formula & symmetry & case & theory & V/N [Å3/atom] & expt. \\
\hline
Pt2Ru3 & I4/mmm & - & DFT (PBE) & 14.5 & - \\
fcc iridium & - & - & vdW-DF-C09 & 14.2 & volume 14.15 Å³/atom (diffraction) \\
ScInAl$_{2}$N$_{4}$ (scandium indium aluminum nitride) & #156 & -0.75% equibiaxial strain in (11-20) & PET-MAD-S 1.6 (machine-learned potential) & 12.5 & - \\
Ga$_{4}$Al$_{2}$P$_{5}$As & #8 & +1% equibiaxial strain in (001) & PET-MAD-S 1.6 (machine-learned potential) & 21.0 & - \\
Li$_{2}$HfWO$_{6}$ (lithium hafnium tungsten oxide) & #5 & [001] axis strained uniaxially by +0.8% & DFT (PBE) & 12.7 & - \\
Ti$_{4}$CN$_{3}$ & #12 & - & DFT (PBEsol) & 9.4 & - \\
Nb8CN7 & C2/m & +0.5% uniaxial strain along [100] & PET-OMAD-S (machine-learned potential) & 10.5 & - \\
paraelectric LiNbO3 & R-3c & at 10 GPa & PET-MAD-S 1.6+D3(BJ) (machine-learned potential) & 9.9 & LiNbO3 (R-3c) at ambient pressure: volume 10.29 Å³/atom (diffraction) \\
CdHgZn$_{2}$S$_{4}$ (cadmium mercury zinc sulfide) & #156 & -2% equibiaxial strain in (0001) & DFT (PBE) & 22.6 & - \\
Ag$_{2}$Cr$_{3}$NbO$_{8}$ (silver chromium niobium oxide) & #166 & - & PBE+U & 12.5 & - \\
ScGaAlN3 & I4mm & - & revPBE & 10.2 & - \\
intermetallic FePtPdNi & #160 & -1% equibiaxial strain in (10-10) & EAM (force field) & 13.0 & - \\
intermetallic LaRh$_{3}$ & #166 & - & PET-OMat-S (machine-learned potential) & 18.4 & volume 18.06 Å³/atom (diffraction) \\
cubic BaMoO$_{3}$ & - & - & DFT (PBEsol) & 12.9 & - \\
In$_{4}$P$_{3}$As & #166 & - & GFN1-xTB (tight binding) & 19.8 & - \\
BaAl$_{2}$SnO$_{6}$ (barium aluminum tin oxide) & #123 & at 16 GPa & rigid-ion Morse (force field) & 10.0 & - \\
CoNi2Pd & Cmmm & - & EAM (force field) & 12.1 & - \\
Al4Ta3C6 & R-3m & - & DFT (PBEsol) & 11.1 & - \\
intermetallic CoAg & #166 & - & DFT (r2SCAN) & 14.4 & - \\
cubic BTO & #221 & [001] axis strained uniaxially by +1.5% & PET-MAD-S 1.6 (machine-learned potential) & 12.8 & unstrained BaTiO3 (Pm-3m): volume 13.14 Å³/atom (298 K, diffraction) \\
intermetallic GaAlBi$_{2}$ & #115 & [001] axis strained uniaxially by -1% & DFT (PBE) & 33.4 & - \\
Zn$_{3}$GeO$_{4}$ & #160 & +0.5% equibiaxial strain in (0001) & r²SCAN+rVV10 & 12.1 & - \\
In$_{3}$GaAs$_{2}$Sb$_{2}$ & #8 & +2.4% equibiaxial strain in (010) & WC & 30.7 & - \\
cobalt ferrite (CoFe$_{2}$O$_{4}$) & #227 & - & DFT (PBEsol) & 9.3 & - \\
zinc blende SiSn & - & - & DFT (r2SCAN) & 27.2 & - \\
Hf$_{3}$NiSi$_{4}$ (hafnium nickel silicide) & #6 & - & DFT (PBE) & 16.4 & - \\
orthorhombic manganese tungsten oxide & #65 & magnetic ordering: ferromagnetic & DFT (PBEsol) & 10.7 & MnWO4 (P2/c): volume 11.58 Å³/atom (diffraction) \\
RbAuSe & Cmcm & +2.4% biaxial strain in the (100) plane & DFT (PBEsol) & 33.5 & unstrained RbAuSe (Cmcm): volume 31.76 Å³/atom (diffraction) \\
In$_{4}$P$_{2}$BiSb & #160 & - & DFT-LDA & 29.8 & - \\
Fe5Co4Ni & P4/mmm & - & SevenNet-l3i5 (machine-learned potential) & 11.3 & - \\
Al$_{2}$TaNbO$_{8}$ (aluminum tantalum niobium oxide) & #8 & -1.2% equibiaxial strain in (010) & DFT (PBE) & 11.9 & - \\
FeCoO$_{2}$ (iron cobalt oxide) & #164 & - & DFT (PBEsol) & 9.3 & - \\